Calculated properties

Ag6AlAs in Pmm2
functional: MACE-MPA-0 (machine-learned potential)
volume: 18 Å³ per atom

NbTeF2 in P4/mmm
functional: PBEsol
volume: 22 Å³ per atom

rutile GeO2 in P42/mnm, P = 2.5 GPa
functional: rigid-ion Morse (force field)
volume: 9 Å³ per atom
experimental value: GeO2 (P42/mnm) at ambient pressure: volume 9.22 Å³/atom (diffraction)

Fe2MnPt in Pmm2, ε_biax = +1% in the (100) plane
functional: PBE
volume: 13 Å³ per atom

CNNb2 in P4/nmm, uniaxial strain ∥ [001]: +4.5%
functional: PET-MAD-S 1.6 (machine-learned potential)
volume: 11 Å³ per atom

CdHg3STe3 in Pmm2
functional: PBE
volume: 34 Å³ per atom

In3GaP3As in R3m, -1% biaxial strain in the (0001) plane
functional: PBE
volume: 26 Å³ per atom

PtNiSi2 in Pmn21, -1.5% uniaxial strain along [010]
functional: PET-OMAD-S (machine-learned potential)
volume: 13 Å³ per atom

hcp Ru in P63/mmc, -1.5% biaxial strain in the (10-10) plane
functional: EAM (force field)
volume: 13 Å³ per atom
experimental value: unstrained Ru (P63/mmc): volume 13.55 Å³/atom (diffraction)

GeO2Zn in Cmc21
functional: rev-vdW-DF2
volume: 12 Å³ per atom

Mg2CdZnO4 in P3m1, P3m1 order with 10% unlike pairs
functional: PBE
volume: 13 Å³ per atom

CdCu2O3 in P3m1
functional: RPBE
volume: 14 Å³ per atom